Calculations on CdI2-type vanadium dichloride with r2SCAN yield a volume of 22.4 Å³/atom.
With r²SCAN-L, we obtain for D024 Pd3Zr a volume of 16.3 Å³/atom. In the lab, Pd3Zr (P63/mmc) shows a volume of 15.74 Å³/atom (diffraction).
Calculations on Rh3Ce (space group Pm-3m, cubic) with MS2 yield a volume of 16.0 Å³/atom. In experiments on it, the volume is 16.28 Å³/atom (diffraction).
With r²SCANh, we obtain for tetragonal TlInSe2 (space group I4/mcm) a volume of 28.8 Å³/atom. Experiment gives it a volume of 27.90 Å³/atom (diffraction).